Calculated properties

formula	space group	case	functional	remark	result	experiment
orthorhombic Tl3GaAlSb5	Imm2	-	DFT-PBEsol	-	formation energy per atom 0.08 eV atom⁻¹	-
tetragonal Rb2MoOCl5	I4mm	under biaxial strain of -1% in the (110) plane	DFT-PBEsol	-	volume 26.3 A^3/atom	-
trigonal Ni2In3	P-3m1	+2.4% uniaxial deformation along [0001]	DFT-r2SCAN	-	average strain perpendicular to the loading direction -0.569 %	-
tetragonal Ag12Ga3Sn	P4/mmm	-	DFT-HSE06	-	mean density of states in a window of roughly ±0.4 eV centred on EF 0.265 states/eV per atom	-
Sr4In2C	I41/amd	-	AM05	-	mean density of states in a window of roughly ±0.4 eV centred on EF 0.934 states/eV per atom	-
Sr3NiPtO6	R-3c	-	EV93	-	largest on-site spin moment 1.544 μ_B	-
monoclinic C2H10N2OSe3W	P2_1/c	-	DFT (LDA)	-	directional harmonic mean hole mass ⟨1/mh*⟩⁻¹ 3.284 m_0	-
Zr2TaS6	C2/m	-	DFT (LDA)	-	mean density of states in a window of roughly ±0.2 eV centred on EF 0.347 states/eV per atom	-
InCoS2	R-3m	on the lattice of AuCoS2	DFT-HSE06	-	mean density of states in a window of roughly ±0.2 eV centred on EF 0.123 states/eV per atom	-
Ba2TiO2S2	P21/m	-	evGW0@r2SCAN	-	calculated smallest direct gap 5.154 eV	-
monoclinic Fe2Pd2Ni5	C2/m	under biaxial strain of +3% in the (010) plane	DFT-HSE06	-	mean density of states in a window of roughly ±0.2 eV centred on EF 0.364 states/eV per atom; spin polarisation in the vicinity of the Fermi level -44.00 %; largest on-site spin moment 3.475 μ_B	-
rhombohedral Be4CdSe2Te3	R3m	-	DFT-r2SCAN	-	crystallographic density Dx 5.040 g/cc; mean nearest-neighbour distance 2.364 Å; unit-cell edge length a 3.993 Å; c 49.33 Å; Be-site bond length averaged over the 4 nearest neighbours 2.410 Å	-
tetragonal TiMo5Al2	P-4m2	-	DFT-PBEsol	-	second-order elastic constant C33 398.6 GPa; second-order elastic constant C44 97.66 GPa; VRH Poisson's ratio 0.276; vL (polycrystal) 6.798 km/s; transverse acoustic velocity vT in polycrystalline form 3.783 km/s; Debye temperature from elastic constants 508.8 K	-
hexagonal ordered Sc0.75Ga0.25N	P-6m2	-	DFT-r2SCAN	-	calculated VBM–CBM gap 1.74 eV	-
tetragonal BaSrCo4P8	P4/mmm	at 12 GPa	SOGGA	-	calculated VBM–CBM gap 0.00 eV	-
orthorhombic C2H6Cl5TaTe	Cmc2_1	at 4 GPa	r2SCAN+D3(BJ)	-	unit-cell edge length a 7.690 Å; b 11.24 Å; c 10.13 Å; crystallographic density Dx 3.911 g/cc; mean nearest-neighbour distance 1.642 Å; shortest H–neighbor distance in the first coordination shell 1.083 Å	C2H6Cl5TaTe (Cmc21): a = 8.023 Å (single crystal, 100 K, single-crystal X-ray diffraction, on the paper's own axes)
tetragonal CdTe	P4_2/mnm	+2.25% [001]/[110] shear strain	MVS	-	electron band mass 0.18 m_0	unstrained CdTe (F-43m): electron mass 0.096 m_e (298 K, density-of-states)
cubic perovskite PbSnO3	-	-	GW (G0W0 from r2SCAN)	-	calculated smallest direct gap 4.014 eV; median ħω of optical transitions 7.559 eV	PbSnO3 (Fd-3m): band gap 2.8 eV (powder, UV-vis diffuse reflectance)
Ag4Cd2SnGeS8	Pm	at 3 GPa	DFT-r2SCAN	-	longest Ag bond length in the first coordination shell 2.545 Å; relative volume variation -4.668 %	-
rhombohedral NaLiCa2Br6	R3	-	PET-OMat-S (machine-learned potential)	-	volume 30.4 A^3/atom	-
tetragonal CrFe5Al2	I4/mmm	-2.4% uniaxial deformation along [001]	PBEsol+DMFT	-	maximum PM-phase persistent d-shell moment 1.981 μ_B; largest unscreened (instantaneous) d-shell local moment 2.415 μ_B	-
rhombohedral MnCr2SnSe6	R3	-	DFT-PBEsol	-	net spin moment 0.91 μ_B/atom	-
tetragonal HfFeIr2	P4/mmm	-	DFT-r2SCAN	doubtful: it relaxed to a cell whose proportions differ from the given one's by over 8%	second-order elastic constant C12 176.0 GPa; second-order elastic constant C13 199.3 GPa; second-order elastic constant C33 361.8 GPa; second-order elastic constant C44 88.93 GPa; largest on-site spin moment 3.237 μ_B; VRH Poisson's ratio 0.331	-
rhombohedral YCr2AlO6	R3	R3 chemical order, 12% hetero-pairs	HSEsol	not the ground state; doubtful: it includes the strain energy of another functional's geometry	relative energy taking the R3 atomic ordering with 100% unlike-species pairs as zero -3.205 meV/atom	-
rhombohedral ZrMoCN	R3m	-	rSCAN	doubtful: it includes the strain energy of another functional's geometry	formation energy per atom -0.88 eV atom⁻¹	-
SrScAgTe3	Cmcm	-	DFT-HSE06	-	calculated VBM–CBM gap 0.98 eV	-
rhombohedral Zr5In2C3	R-3m	-	DFT-PBEsol	-	mean density of states in a window of roughly ±0.2 eV centred on EF 0.267 states/eV per atom	-
trigonal CsCrSO6	P312	constrained to the CsMoSO6 lattice	DFT-r2SCAN	-	mean nearest-neighbour distance 1.876 Å; Cr-site bond length averaged over the 6 nearest neighbours 1.911 Å	-
orthorhombic KNbS3	Amm2	-3.6% uniaxial deformation along [001]	PET-OMAD-S (machine-learned potential)	-	strain energy per atom 3.677 meV/atom; σ_uniaxial (tensile > 0) -1.393 GPa	-
tetragonal HfNbCoSi2	I-4m2	-	DFT-PBEsol	-	minimum optical phonon frequency ω_min at the Γ point (imaginary modes negative) -129.8 cm⁻¹	-
rhombohedral Ti2WCo6Ni3	R3m	-	SCAN	-	mean density of states in a window of roughly ±0.4 eV centred on EF 0.816 states/eV per atom	-
tetragonal Pt2Cd2SeTe3	I4/mmm	-	DFT-HSE06	-	mean density of states in a window of roughly ±0.2 eV centred on EF 0.295 states/eV per atom	-